First-principles data

SOGGA run on cubic cobalt gallium carbide (Co₃GaC) (space group Pm-3m, cubic) finished: volume = 9.9 Å³ per atom
MACE-MPA-0 (machine-learned potential) run on orthorhombic nickel platinum silicide (Ni₅PtSi₃) (space group Amm2, orthorhombic) (remark: without LO-TO splitting) finished: highest zone-center phonon = 394 cm⁻¹
DFT-HSE06 run on CoGeO3 (space group Cmcm), on the lattice of MnGeO3 finished: largest spin moment on one atom = 2.723 μB; vs experiment: unstrained CoGeO3 (C2/c): ordered moment = 2.86 μB (single crystal, for Co, 3 K, single-crystal neutron diffraction)
WC run on tetragonal intermetallic TiCo₅Al₄ (space group P4/mmm, tetragonal) finished: density of states within about 0.2 eV of the Fermi level = 0.645 states/eV per atom, largest spin moment on one atom = 0.000 μB
DFT-r2SCAN run on monoclinic palladium nickel germanide (PdNiGe₂) (space group P2₁/m, monoclinic), 3 GPa finished: volume = 14.5 Å³ per atom
DFT-r2SCAN run on monoclinic intermetallic Ca₅Li₂ (space group C2/c, monoclinic), at the lattice parameters of Ca₅Au₂ finished: density of states within about 0.4 eV of the Fermi level = 0.982 states/eV per atom
sX-LDA run on tetragonal cadmium diarsenide (space group I4₁22, tetragonal), -1% equibiaxial strain in (110) finished: computed smallest direct gap = 1.195 eV, median energy of the optical transitions = 3.358 eV
HSE06+BSE run on orthorhombic Cu2 Mg1 S4 Si1 (space group Pmn2₁, orthorhombic), +1% equibiaxial strain in (001) finished: refractive index at 589 nm with excitons = 2.600
DFT-r2SCAN run on orthorhombic intermetallic Ba₆Zn₂HgIn₃ (space group Immm, orthorhombic) finished: volume = 37.0 Å³ per atom
DFT-PBEsol run on rhombohedral Ge1 Sb2 Se2 Te2 (space group R-3m, rhombohedral) finished: lowest optical phonon at the zone centre (negative if imaginary) = -68.43 cm⁻¹
DFT-HSE06 run on rhombohedral intermetallic Ir₃Mg₄ (space group R-3m, rhombohedral) (remark: doubtful: it relaxed to a cell whose proportions differ from the given one's by over 8%) finished: computed band gap = 0.00 eV
TM run on trigonal C2 P2 Ti3 V1 (space group P-3m1, trigonal) (remark: doubtful: it includes the strain energy of another functional's geometry) finished: formation energy = -1.03 eV per atom
DFT-r2SCAN run on tetragonal intermetallic Ti₃Fe₂Ag (space group P4/mmm, tetragonal) finished: density of states within about 0.2 eV of the Fermi level = 0.647 states/eV per atom, shear modulus (Hill average) = 71.30 GPa, Young's modulus (Hill average) = 186.0 GPa, elastic constant C11 = 313.5 GPa, elastic constant C12 = 73.68 GPa, elastic constant C13 = 114.6 GPa
DFT-HSE06 run on rhombohedral cesium rubidium gadolinium selenide (CsRb₃Gd₄Se₈) (space group R-3m, rhombohedral) finished: elastic constant C44 = 21.49 GPa, largest spin moment on one atom = 7.038 μB, Poisson's ratio (Hill average) = 0.245, longitudinal speed of sound in a polycrystal = 3.521 km/s, transverse speed of sound in a polycrystal = 2.046 km/s, elastic Debye temperature = 212.8 K
DFT-PBEsol run on KAlO2 (space group Pbca), -1.6% biaxial strain in the (001) plane finished: electron effective mass = 0.42 electron masses
DFT-HSE06 run on CaWO4 (space group I41/a), +2.25% shear strain between [110] and [001] finished: computed band gap = 5.59 eV